Calculated properties

Calculations on monoclinic copper germanium sulfide in Cc (+1.5% (001) biaxial strain) with hybrid DFT (HSE06) yield a volume of 19 Å³ per atom.

Calculations on ordered InP₀.₈As₀.₂ in I4̄m2 with PET-OMAD-S+D3(BJ) (machine-learned potential) yield a shear modulus (Hill average) of 29.48 GPa, a Young's modulus (Hill average) of 77.12 GPa, an elastic constant C11 of 113.5 GPa, an elastic constant C12 of 32.68 GPa, an elastic constant C13 of 54.71 GPa and an elastic constant C33 of 91.83 GPa.

With hybrid DFT (HSE06), we obtain for Al₃Hg₃Sb₃SO₂ in Cm a mean electron effective mass of 0.26 electron masses.

Calculations on SnCdAg₂Br₆ in R3 (constrained to the Na₂CdSnBr₆ lattice) with AM05 yield a theoretical smallest direct gap of 2.276 eV.

Calculations on SbAsTeSe2 in Cm with vdW-DF3-opt2 yield a theoretical band gap of 0.4 eV.

With DFT-LDA, we obtain for zinc-blende ZnS ([001] axis strained uniaxially by +2%) a theoretical smallest direct gap of 1.836 eV. In the lab, unstrained ZnS (F-43m) shows a band gap of 3.7 eV (295 K, optical transmission).

Calculations on ordered Cd₀.₂₅Hg₀.₇₅Te₀.₂₅Se₀.₇₅ in Cm with DFT (PBEsol) yield a shear modulus (Hill average) of 14.28 GPa, a Young's modulus (Hill average) of 39.02 GPa, a highest zone-centre vibration of the computed cell of 180.6 cm⁻¹, an energy of mixing from CdHg3Se4 and CdHg3Te4 in the I-42m structure of 5.770 meV/atom, a Poisson's ratio (Hill average) of 0.366 and a longitudinal speed of sound in a polycrystal of 3.014 km/s.

Calculations on Cd₂MgS₃ in P3̄m1 (-1.5% (0001) biaxial strain) with DFT-LDA yield an energy relative to the unstrained cell of 4.012 meV/atom and a mean in-plane stress, positive in tension of -2.346 GPa.

Calculations on GaIn₂BSb₂As₂ in Pmm2 (constrained to the In₂GaBSb₂P₂ lattice) with DFT (r2SCAN) yield a lowest optical phonon at the zone centre (negative if imaginary) of 33.35 cm⁻¹.

Calculations on MnFe₃Ta₂ in R3̄m with DFT (PBEsol) (remark: doubtful; without LO-TO splitting) yield a highest zone-center phonon frequency of 323 cm⁻¹.

With HSE06+D3(BJ), we obtain for Hf₃STe₃Se₂ in P1 (remark: doubtful) a theoretical smallest direct gap of 1.454 eV.

Calculations on Cd3SeTe2 in P-3m1 with DFT (r2SCAN) (remark: without LO-TO splitting) yield a highest zone-center phonon frequency of 140 cm⁻¹.

Calculations on ordered Zn₀.₂Hg₀.₈Se₀.₈Te₀.₂ in I4̄m2 with Stillinger-Weber (force field) yield an elastic constant C44 of 21.19 GPa, a Poisson's ratio (Hill average) of 0.345, a longitudinal speed of sound in a polycrystal of 3.088 km/s, a transverse speed of sound in a polycrystal of 1.503 km/s and an elastic Debye temperature of 165.7 K.

Calculations on Ga₂InAuLa in C2 with DFT (r2SCAN) yield a volume of 22 Å³ per atom.

Calculations on ordered In₀.₈Ga₀.₂Sb in R3m with PET-OMat-S (machine-learned potential) yield a volume of 35 Å³ per atom.

Calculations on Gd₂AsO₂ in I4/mmm with SevenNet-l3i5 (machine-learned potential) (remark: without LO-TO splitting) yield a highest zone-center phonon frequency of 522 cm⁻¹.